formula & space group & system & experiment & theory & result \\
\hline
Hf$_{3}$Rh$_{2}$PdAl$_{3}$ & P31m & - & - & r²SCAN & lattice parameter a 7.134 Å; unit cell dimension c 3.466 Å \\
Co3Cu4 & Imm2 & - & - & r²SCAN & lattice parameter a 2.469 Å; lattice parameter b 3.628 Å; unit cell dimension c 17.52 Å; density ρ 9.119 g cm⁻³; nearest-neighbor distance averaged over all atoms 2.462 Å; shortest interatomic distance 2.445 Å \\
PbFCl-type lanthanum fluoride sulfide & - & - & a = 4.044, c = 7.004 Å (diffraction) & HSE06 & lattice parameter a 4.039 Å; unit cell dimension c 6.984 Å \\
In3GaP3Sb & Amm2 & - & - & HSE06 & lattice parameter a 4.219 Å; lattice parameter b 8.397 Å; unit cell dimension c 11.93 Å; density ρ 4.940 g cm⁻³; nearest-neighbor distance averaged over all atoms 2.498 Å; shortest interatomic distance 2.391 Å \\
Mo2IrRh5 & Amm2 & - & - & r²SCAN & lattice parameter a 4.346 Å; lattice parameter b 5.460 Å; unit cell dimension c 9.482 Å \\
AgTeF6 & P-31c & Se substituting for Te, 1 in 4 & - & PBEsol & lattice parameter a 5.656 Å; unit cell dimension c 10.35 Å; mean distance between the dopant and its 6 nearest neighbours 1.888 Å; change in average atomic volume -3.744 % \\
LiYBr$_{4}$ & P2/m & - & - & HSE06+D3 & lattice parameter a 6.822 Å; lattice parameter b 4.074 Å; unit cell dimension c 6.920 Å; density ρ 3.780 g cm⁻³; nearest-neighbor distance averaged over all atoms 2.768 Å; Br–neighbour distance averaged over the 3 closest atoms 2.787 Å \\
NaLaNiWO$_{6}$ & P2$_{1}$/m & - & - & PBEsol & lattice parameter a 5.490 Å; lattice parameter b 5.453 Å; unit cell dimension c 7.774 Å \\
ScHfTe4 & P2/m & - & - & r2SCAN+D3(BJ) & lattice parameter a 6.641 Å; lattice parameter b 3.972 Å; unit cell dimension c 6.895 Å \\
TlHClBr & Cm & - & - & HSE06 & lattice parameter a 8.902 Å; lattice parameter b 5.152 Å; unit cell dimension c 7.353 Å \\
B2 RhIn & - & Cd at the In position, 1-in-16 replacement & - & r²SCAN & lattice parameter a 3.203 Å; mean distance between the dopant and its 8 nearest neighbours 2.807 Å; change in average atomic volume -0.150 % \\
Sc$_{4}$Ge$_{2}$O & I4/mmm & Si at the Ge position, 1-in-10 replacement & - & r²SCAN & lattice parameter a 4.146 Å; unit cell dimension c 14.71 Å; mean distance between the dopant and its 9 nearest neighbours 2.894 Å; change in average atomic volume -0.161 % \\